Computed values

r2SCAN+rVV10 predicts that YCoGe in P4/nmm has a density of states within about 0.4 eV of the Fermi level of 0.785 states/eV per atom. HSE06 predicts that β-Si₃N₄ (+1.12% shear, axes [0001] and [112̄0]) has a mean distance to the nearest neighbour of 1.730 Å, a shortest distance from Si to its first shell of neighbours of 1.728 Å and a longest distance from Si to its first shell of neighbours of 1.736 Å. r2SCAN gives tetragonal BeCu₂SnTe₄ in I4̄ (uniaxial [100] strain of -2.4%) a lattice constant c of 12.04 Å, a density of 5.911 g/cm³, a mean distance to the nearest neighbour of 2.532 Å, a shortest distance from Sn to its first shell of neighbours of 2.791 Å, a longest distance from Sn to its first shell of neighbours of 2.791 Å and a mean transverse strain of 0.865 %. PBEsol predicts that triclinic Cu₄Sn₂Se₃STe₂ in P1 has a volume of 23.7 Å³/atom. rSCAN predicts that L21 YCu₂In has a volume of 17.9 Å³/atom. In the lab, YCu2In (Fm-3m) shows a volume of 17.98 Å³/atom (diffraction). r2SCAN gives monoclinic Pb₂Mg₂SeSTe₂ in Pm (remark: doubtful) a mean electron mass of 0.27 m_e. PBEsol predicts that InB3N4 in P-43m (+2% biaxial strain in the (111) plane) has a volume of 8.2 Å³/atom. PBEsol gives monoclinic Be₂Zn₂TeS₃ in Cm a volume of 18.4 Å³/atom.